compound  space group  case  theory  remark  volume per atom [Å^3/atom]  measured
ZnMgO2  Pm, #6  (001) biaxial strain, ε = -1.5%  rigid-ion Morse (force field)  -  11.7  -
SiSn  Pmm2, #25  -  LDA  -  25.7  -
Al2Ga2P3As  Pm, #6  (100) biaxial strain, ε = +3.6%  PBEsol  -  22.0  -
Ge3Si3N8  Pm, #6  -0.75% uniaxial deformation along [100]  PET-OMAD-S+D3(BJ) (machine-learned potential)  -  11.2  -
Sc2InAl2N5  R-3m  R-3m order with 0% unlike pairs  PET-OMat-S (machine-learned potential)  -  10.6  -
SnWO5  I4mm  -  PBE  -  19.1  -
ZrHfCSe  R3m, #160  (0001) biaxial strain, ε = -1.2%  SevenNet-0 (machine-learned potential)  -  16.1  -
ZnHg2S2Se  I-4m2, #119  -  PBE+D3(BJ)  -  24.7  -
Pb4AuPdSb4  C222, #21  -  PBEsol  -  26.4  -
awaruite (FeNi3)  -  (001) biaxial strain, ε = +3%  SevenNet-l3i5 (machine-learned potential)  -  11.3  unstrained FeNi3 (Pm-3m): volume 11.14 Å³/atom (diffraction)
wurtzite ZnO  P63mc  -  PET-OMat-S (machine-learned potential)  -  12.4  volume 11.90 Å³/atom (293 K, diffraction)
Zr2LiS4  C2/m, #12  -  PBE  -  20.8  -
MoWS4  P-6m2, #187  +2% uniaxial deformation along [11-20]  GFN1-xTB (tight binding)  doubtful: it relaxed to a cell whose proportions differ from the given one's by over 8%  17.5  -
MoTiS3Se  P3m1, #156  -  PBE+D3(BJ)  -  18.3  -
sinoite (disilicon dinitride oxide)  -  (100) biaxial strain, ε = +1%  PBEsol  -  12.2  unstrained Si2N2O (Cmc21): volume 11.76 Å³/atom (diffraction)
BaCaTi2O6  P4/mmm  +1% uniaxial strain along [001]  PBEsol  -  12.0  -
ZnSiO3 (zinc metasilicate)  C2/m, #12  -  PBEsol  -  9.3  ZnSiO3 (C2/c): volume 11.05 Å³/atom (diffraction)
Rb2SrGeI6  P4/mmm  at 1.5 GPa  PET-OMat-S (machine-learned potential)  -  44.7  -
GaInO3  Cm, #8  +1% uniaxial deformation along [010]  PET-MAD-S 1.6 (machine-learned potential)  -  12.0  unstrained GaInO3 (P63/mmc): volume 11.42 Å³/atom (diffraction)
SiS2 (silicon(IV) sulfide)  P4_2/nmc, #137  -  PET-MAD-S 1.6+D3(BJ) (machine-learned potential)  -  20.7  SiS2 (I-42d): volume 21.34 Å³/atom (diffraction)
CuAgCo  P3m1, #156  (0001) biaxial strain, ε = -3%  EAM (force field)  -  13.2  -
FeNiAg2F7  Imma, #74  -  PBE+U  -  13.8  -
TiSiO4 (titanium orthosilicate)  I4_1md, #109  P = 6 GPa  r2SCAN  -  8.9  -
BiNaCs2I6  I4/mmm, #139  -  r2SCAN  -  47.3  -
WMoCSi  Pmm2  +0.5% biaxial strain in the (100) plane  LDA  -  12.5  -
Zn2Ca3SrN4  Amm2, #38  -  r2SCAN  -  16.9  -
Pu2C3-type diyttrium tricarbide  -  -1.5% uniaxial deformation along [111]  PET-OMat-S (machine-learned potential)  -  14.0  -
CuPt-ordered Ga2PAs  -  -  PET-OMat-S+D3(BJ) (machine-learned potential)  -  21.5  -
Co3Al  P-6m2, #187  -  PBE  -  11.6  -
Na2SO  P31m, #157  (0001) biaxial strain, ε = +2%  MACE-MPA-0 (machine-learned potential)  -  18.5  -
fcc elemental iron  Fm-3m, #225  -  SevenNet-l3i5 (machine-learned potential)  not the ground state  10.7  volume 11.89 Å³/atom (diffraction)
Al2Ag3Ni3  Pmm2, #25  (001) biaxial strain, ε = +1%  PBE  -  14.3  -